Simulation summary

When Sr3CuFe2O6 (strontium copper iron oxide) (P4/mmm) is calculated with PET-OMat-S (machine-learned potential) (remark: without LO-TO splitting), the ω_max(Γ) is 507 cm-1.
We ran DFT-LDA on Rb3NbO8 (rubidium niobium oxide) (I-42m) (remark: doubtful: it includes the strain energy of another functional's geometry) and found that its formation energy per atom is -1.70 eV per atom.
We ran DFT (PBE) on the Mn-Ni-Cu-Al compound Mn3NiCu2Al6 (P2/m) (at 1.5 GPa) and found that its longest Cu bond length in the first coordination shell is 2.813 Å and its relative change in volume ΔV/V_0 is -1.137 %.
When Cd2ZnTe3 (cadmium zinc telluride) (Imm2) (+1.5% uniaxial strain along [001]) is calculated with DFT (PBE), the V/N is 34.2 A^3/atom.
We ran MACE-MPA-0 (machine-learned potential) on YSc5N6 (yttrium scandium nitride) (Pmmm) (-1% biaxial strain in the (001) plane) and found that its E(ε) − E(0) is 3.289 meV atom⁻¹ and its mean biaxial stress (tension positive) is -4.419 GPa.
When RhCo7 (C2/m) is calculated with DFT (PBEsol), the formation energy per atom is 0.05 eV per atom.
When La2CoTiO6 (P4/mmm) is calculated with DFT (PBEsol), the density of electronic states g(E) within roughly 0.2 eV on either side of the Fermi level is 0.165 states/eV per atom and the spin polarization near E_F is -1.99 %.
We ran r2SCAN meta-GGA on Ti2CN (R-3m) (+3% biaxial strain in the (0001) plane) and found that its density of electronic states g(E) within roughly 0.2 eV on either side of the Fermi level is 0.326 states/eV per atom, its mean magnitude of the group velocity on the Fermi surface is 5.946 10⁵ m/s, its E(ε) − E(0) is 31.83 meV atom⁻¹ and its mean biaxial stress (tension positive) is 16.73 GPa.
When Ga5AlN4P2 (Cm) (-1% biaxial strain in the (001) plane) is calculated with MACE-MPA-0 (machine-learned potential), the E(ε) − E(0) is 1.446 meV atom⁻¹ and the mean biaxial stress (tension positive) is -1.645 GPa.
When Ge4SSe3 (Pmc21) is calculated with rev-vdW-DF2, the V/N is 22.8 A^3/atom.
When TaNbO5 (tantalum niobium oxide) (Pmn21) is calculated with optB88-vdW, the calculated bandgap is 2.06 eV.
When MgCdGa4O8 (F-43m) is calculated with GFN1-xTB (tight binding), the V/N is 11.6 A^3/atom.
When Al4HfTiO10 (Amm2) (+2.4% biaxial strain in the (001) plane) is calculated with HSE03, the calculated lowest direct bandgap is 4.574 eV.
When ReMoO6 (P4mm) is calculated with DFT (PBE), the formation energy per atom is -1.79 eV per atom.
When AgBiO2 (silver bismuth oxide) (R-3m) is calculated with r2SCAN meta-GGA, the ρ is 7.870 g cm⁻³, the mean nearest-neighbor separation is 2.141 Å, the lattice parameter a is 3.654 Å, the c is 19.10 Å and the average distance from the Bi site to its 6 nearest neighbors is 2.391 Å.
We ran PBE+D4 on delafossite CuInO2 (R-3m) and found that its V/N is 14.1 A^3/atom. When CuInO2 (R-3m) is measured, the volume is 13.60 Å³/atom (diffraction).
We ran r2SCAN meta-GGA on Mg2Si (Fm-3m) and found that its V/N is 21.2 A^3/atom. When Mg2Si (Fm-3m) is measured, the volume is 21.34 Å³/atom (diffraction).
When VNbO4 (vanadium niobium oxide) (Cmmm) (on the lattice of TaNbO4) is calculated with revTPSS, the density of electronic states g(E) within roughly 0.2 eV on either side of the Fermi level is 0.402 states/eV per atom, the spin polarization near E_F is 72.33 % and the maximum site-projected spin moment is 1.521 μB.
When SiWSe5 (I4mm) is calculated with DFT (PBEsol), the V/N is 41.4 A^3/atom.
We ran DFT (PBE) on cubic rubidium lead iodide (Pm-3m) and found that its formation energy per atom is -1.06 eV per atom.
When SiZr2GeO8 (Pmm2) (at 2 GPa) is calculated with DFT (PBE), the calculated bandgap is 1.61 eV.
We ran DFT (PBEsol) on Al5C3N (P63/mmc) (-1% uniaxial strain along [0001]) and found that its V/N is 11.1 A^3/atom. In the lab, unstrained Al5C3N (P63mc) shows a volume of 11.22 Å³/atom (diffraction).
When alpha-magnesium antimonide (-2.25% biaxial strain in the (0001) plane, other dimensions held) is calculated with DFT (PBEsol), the frequency of the lowest Γ-point optical mode (negative values denote imaginary frequencies) is 81.03 cm-1.
When Li8SiGeO8 (Amm2) is calculated with PBEsol+U, the harmonic average of the effective mass of holes over crystal directions is 2.886 m_0.
We ran DFT (PBE) on L12 TaIr3 (Pm-3m) and found that its V/N is 15.1 A^3/atom. When it is measured, the volume is 14.70 Å³/atom (diffraction).
We ran rSCAN on AuCuSi4Sn4 (C2) and found that its calculated bandgap is 0.00 eV.
We ran revPBE on SiGe (P-3m1) (+4.5% biaxial strain in the (0001) plane) and found that its E(ε) − E(0) is 45.36 meV atom⁻¹ and its mean biaxial stress (tension positive) is 6.603 GPa.
When ScAl3O6 (scandium aluminum oxide) (R3) (on the lattice of GaAl3O6) is calculated with HSE06 hybrid DFT, the calculated lowest direct bandgap is 7.530 eV.
When Fe2Co3Pt (Cmmm) is calculated with MACE-MPA-0 (machine-learned potential), the bulk elastic modulus is 205 GPa.
When SnReSe2Te2 (Pm) is calculated with LAK (remark: doubtful: it includes the strain energy of another functional's geometry), the formation energy per atom is 0.02 eV per atom.
When MgHg2Te3 (I-4m2) (-0.8% uniaxial strain along [110]) is calculated with r2SCAN meta-GGA, the E(ε) − E(0) is 0.158 meV atom⁻¹ and the σ (uniaxial, tension positive) is -0.179 GPa.
When Ba2TiSnO6 (barium titanium tin oxide) (Pmm2) (+2.4% biaxial strain in the (100) plane) is calculated with DFT (PBE), the V/N is 14.5 A^3/atom.